Computed values

ordered SrZr0.5Ti0.5O3 [P4/mcc, No. 124] by PBE+U (remark: doubtful) => hole mass (harmonic mean over directions) 2.209 m_e
ordered W0.5Mo0.5O3, 2D form by DFT-PBEsol (remark: doubtful) => electron affinity 6.94 eV
h-BN, -3% equibiaxial strain in (0001) by vdW-DF => calculated band gap 3.85 eV; vs experiment: unstrained BN (hexagonal, P63/mmc): band gap = 6.4 eV (approximate)
HfMoO5 (hafnium molybdenum oxide) [Pmn21, No. 31] by PET-OMAD-S (machine-learned potential) => volume 14.1 Å³/atom
rhombohedral KNbO3 [R3m, No. 160] by DFT-r2SCAN => lattice constant a 5.680 Å, lattice constant c 6.984 Å, density 4.595 g/cm³; vs experiment: KNbO3 (rhombic, Amm2): density = 4.64 g/cm³
MoPtS3Se [Pm, No. 6] by rVV10 => energy of formation -0.27 eV/atom
InCl (indium chloride), 2D form by DFT-PBEsol => electron affinity 2.57 eV
fluorite CdF2 [Fm-3m, No. 225], biaxially strained by +2% in the (111) plane, cell otherwise fixed by GW (G₀W₀@PBE) => calculated smallest direct gap 5.861 eV; vs experiment: unstrained CdF2 (Fm-3m): smallest direct gap = 8.7 eV